Simulation summary

## Ga5IrSi3O15 (space group P2_1/m), carriers: electrons
DFT-HSE06 results
HSE06 conduction-band effective mass in the light-mass direction: 0.36 m₀
HSE06 electron effective mass along the heaviest direction: 0.45 m₀
assured electron density-of-states effective mass (HSE06): 0.40 m₀
electron complexity factor (HSE06): 1
assured n-type complexity factor calculated with the HSE06 hybrid functional: 1
minimum same-k energy spacing from the lowest conduction band to the next near the conduction band minimum in HSE06: 0.86 eV

## wurtzite-derived β-copper(I) gallium oxide
r2SCAN+rVV10 results
volume per atom: 12 A^3/atom
expt.: volume 11.90 Å³/atom (293 K, diffraction)